Compound, Symmetry, Functional, Result, measured
Ba4 Pt2 Zn1, "Cm, monoclinic", DFT-r2SCAN, nearest neighbours (Pt–Zn) 2.67 Å; nearest neighbours (Ba–Pt) 3.18 Å; nearest neighbours (Ba–Zn) 3.24 Å, -
Au1 Sb2 Sn3, "Immm, orthorhombic", r2SCAN+rVV10, bulk modulus 64 GPa, -
Ce3 Cu4 Ge4, "Immm, orthorhombic", DFT-r2SCAN, net moment 0.00 μB per atom, -
Hf1 O1 Sc1 Zr2, "P4/mmm, tetragonal", DFT-r2SCAN, quadrupole coupling size (Hf) 229 MHz; highest NQR line (Hf) 49.1 MHz; field gradient Vzz (Zr) 2.41 ×10²¹ V/m²; field gradient's asymmetry (Zr) 0.01; quadrupole coupling size (Zr) 10.3 MHz; highest NQR line (Zr) 3.08 MHz, -
Ba1 Ga1 Mg2 Ni1, "P4/mmm, tetragonal", DFT-r2SCAN, interband ε2 (3 eV) 14; interband ε2 (5 eV) 4.4, -
K2CeCdO4, P2/m, DFT-r2SCAN, hole mass (along b) 1.4 m_e; hole mass (at 7° from the normal to the bc plane) 3.0 m_e; hole mass (at 7° from c) 9.5 m_e, -
C4H14Al2N2O10P2, "P2_1/c, monoclinic", r2SCAN+rVV10, volume 8.2 Å³ per atom, "volume 8.56 Å³/atom (293 K, diffraction)"
CoNiP6, C2/m, DFT-r2SCAN, reflectance (450 nm) 51 %; reflectance (550 nm) 48 %; reflectance (633 nm) 44 %; reflectance (650 nm) 43 %, -